Computed values

* In2NaSr (Fm-3m), -2.4% uniaxial strain along [110], other dimensions held: DFT-PBE mean distance to the nearest neighbour 3.348 Å, shortest distance from In to its first shell of neighbours 3.337 Å, longest distance from In to its first shell of neighbours 3.435 Å
* BiSbSeTe2, isolated sheet: DFT-PBE (remark: doubtful) ionization energy 5.3 eV
* Mo3TaC4 (Pm-3m): DFT (r2SCAN) (remark: without LO-TO splitting) highest zone-center phonon 607 cm⁻¹
* CoPdTi2Si4 (Pm): DFT-PBEsol density of states within about 0.2 eV of the Fermi level 0.369 states/eV per atom
* 9R elemental lithium, +2% uniaxial strain along [0001], other dimensions held: DFT (r2SCAN) density of states within about 0.2 eV of the Fermi level 0.460 states/eV per atom, mean Fermi velocity 8.415 10⁵ m/s, energy relative to the unstrained cell -0.663 meV/atom, uniaxial stress, positive in tension 0.320 GPa
* CoNiGe2 (Pmc21), +0.5% uniaxial strain along [010]: MACE-MPA-0 (machine-learned potential) energy relative to the unstrained cell 0.095 meV/atom, uniaxial stress, positive in tension 0.443 GPa
* ZrTe2O8 (P-3m1): PBE+D3(BJ) electron effective mass 0.59 electron masses
* MoHfO5 (Pm), -1.5% biaxial strain in the (001) plane: PET-OMat-S+D3(BJ) (machine-learned potential) energy relative to the unstrained cell 4.871 meV/atom, mean in-plane stress, positive in tension -3.919 GPa
* In4ScY3B4N12 (P3m1): DFT-PBEsol bulk modulus 86 GPa
* In3Au3Gd (Pmmn): PBE+U largest spin moment on one atom 6.950 μB
* NiAs-type titanium monoantimonide, on the lattice of PtSb: DFT-PBEsol (remark: doubtful) density of states within about 0.2 eV of the Fermi level 0.641 states/eV per atom
* GeSi2 (P-3m1), +3.6% biaxial strain in the (0001) plane: MACE-MPA-0 (machine-learned potential) (remark: without LO-TO splitting) highest zone-center phonon 412 cm⁻¹
* ZnCl2, sheet: r2SCAN+rVV10 ionization energy 8.2 eV
* SrBaSbCl (P4/mmm): DFT-PBEsol density 4.480 g/cm³, mean distance to the nearest neighbour 3.265 Å, lattice constant a 4.618 Å, lattice constant c 6.643 Å, mean distance from the Sb site to its 6 nearest neighbours 3.284 Å
* BaMnSb2 (I4/mmm), +1.5% uniaxial strain along [110]: DFT-PBEsol mean transverse strain -0.404 %
* MoRu2Al (Fm-3m), on the lattice of MoCo2Al: DFT (LDA) bulk modulus 482 GPa
* rhombohedral elemental antimony, +1.5% uniaxial strain along [0001], other dimensions held: DFT-PBE mean distance to the nearest neighbour 2.955 Å, shortest distance from Sb to its first shell of neighbours 2.955 Å, longest distance from Sb to its first shell of neighbours 2.955 Å
* TaCrTe4 (P2/m), spins alternating (001) planes: vdW-DF-cx calculated band gap 0.0 eV
* SnPbAs2 (R3m): r2SCAN+D3(BJ) calculated band gap 0.4 eV
* K2Br3 (R-3c): CHGNet 0.3.0 (machine-learned potential) volume 37 Å³ per atom
* InGaPSb (R3m): hybrid DFT (HSE06) calculated band gap 0.5 eV
* La (Im-3m): r2SCAN+rVV10 volume 37 Å³ per atom; vs lab value: La (Fm-3m): volume = 37.03 Å³/atom (diffraction)
* W2TaS5Se, isolated sheet: WC calculated band gap 0.0 eV
* CdPbSSe (R3m), +3% biaxial strain in the (11-20) plane: DFT-PBEsol lattice constant a 4.140 Å, lattice constant c 20.52 Å, density 7.260 g/cm³, mean distance to the nearest neighbour 2.808 Å, shortest distance from Se to its first shell of neighbours 2.838 Å, longest distance from Se to its first shell of neighbours 3.022 Å